DFT results

formula, symmetry, case, theory, average volume per atom [Å³ per atom], experiment
CrSi2-type NbGe2, -, -, r2SCAN, 16, -
Sr16Ge15NbO48, Fm-3m, -, HSE06, 11, -
BaLaCuTe3, Pnma, spin-unpolarized, r2SCAN, 32, BaLaCuTe3 (Pnma): volume 32.60 Å³/atom (diffraction)
Pu4Ru7Ge6, Im-3m, -, r2SCAN, 17, -
CuSCN, P63mc, -, r2SCAN, 17, CuSCN (Pbca): volume 16.53 Å³/atom (diffraction)
Sb2SiSe4, R-3m, -, rev-vdW-DF2, 25, -
K2Sr3Br8, C2/m, -, r2SCAN, 41, -
cubic Na3SbSe4, -, -, r2SCAN+rVV10, 26, volume 26.38 Å³/atom (diffraction)
Hg4MnTe4Se, I-4, -, r2SCAN+rVV10, 33, -
OsRh36Sn23, R3, -, r2SCAN, 18, -
La3BiO7, Cmcm, -, r2SCAN, 16, -
RhSb3, Im-3, -, r2SCAN+rVV10, 25, volume 24.59 Å³/atom (diffraction)
HfNi15Ge4, P4/mmm, -, r2SCAN, 11, -
ScMg2Ni, Cmcm, -, r2SCAN, 19, -
NdZn3V4O12, Im-3, -, r2SCAN, 10, -
NbRe, Cmmm, -, r2SCAN, 16, -
La2ZnNiO6, R-3, -, r2SCAN, 12, -
CuHgInTe3, C2221, -, r2SCAN, 32, -
Hf4C3O, Cmmm, -, r2SCAN, 12, -
Sr23MgSn4O32, Cmmm, -, r2SCANh, 17, -
Sr2LaBiO6, P21/c, -, HSE06, 16, -
TlAgHgSe3, Cm, -, HSE06, 29, -
Ni2HTeO6, P1, -, r2SCAN, 10, -
Ta4GaB, P4/mcc, -, r2SCAN, 15, -
alpha-BiB3O6, C2, -, r2SCAN, 11, volume 11.13 Å³/atom (diffraction)
Ca2FeTeO6, P21/c, -, r2SCAN+U, 12, -
LaAu2In4, Pnma, -, BEEF-vdW, 25, "volume 22.74 Å³/atom (293 K, diffraction)"
γ-LiFeO2, I41/amd, -, r2SCAN+U, 9, -
AuInSe2, Fdd2, -, r2SCAN+rVV10, 27, -
Zn8Si8BiSb3As12, C2, -, r2SCANh, 23, -
A-site-ordered perovskite NdCu3Mn4O12, -, -, r2SCAN, 10, -
cubic NpPd3, -, -, r2SCAN, 18, volume 17.17 Å³/atom (diffraction)